DFT (r2SCAN) predicts that K2RuTaO6 (P4/mmm) has a mass per unit volume of 6.20 g cm⁻³ and an E_coh of 5.44 eV atom⁻¹. hybrid DFT (HSE06) predicts that half-Heusler ZrIrAs (F-43m, no. 216) has a calculated minimum direct energy gap of 1.06 eV. r2SCAN+U predicts that K2Mn3F12 (C222) has a net spin moment of 0.65 μB per atom. r2SCAN+U gives RbFeMo2O8 (P-3m1, no. 164) a mass per unit volume of 3.63 g cm⁻³ and an energy above the convex hull of competing phases of -12 meV atom⁻¹. HSEsol gives CdAl2S4 (I-42m) a net spin moment of 0.00 μB per atom. In the lab, PtAl (P213) shows a formation enthalpy of -199.9 kJ/mol, or -1.036 eV/atom (quoted from the de Boer and Pretorius compilations). the learned potential PET-MAD, at its own relaxed structure and not DFT's gives PtAl (Pm-3m, no. 221) a V0 (MLIP-relaxed structure) of 14.52 Å³/atom, a formation energy from a machine learning potential at its own optimized geometries of -0.988 eV atom⁻¹ and a MLIP energy above competing phases (MLIP-relaxed structures) of 118 meV atom⁻¹. Experiment gives HgWO4 (C2/c) a formation enthalpy of -937 kJ/mol (298 K). r2SCANh gives HgWO4 (I41/a, no. 88) a formation energy of -1.63 eV atom⁻¹. DFT (PBEsol) predicts that PmZnSbO (P4/nmm) (remark: 4f levels left out) has a calculated energy gap of 0.23 eV.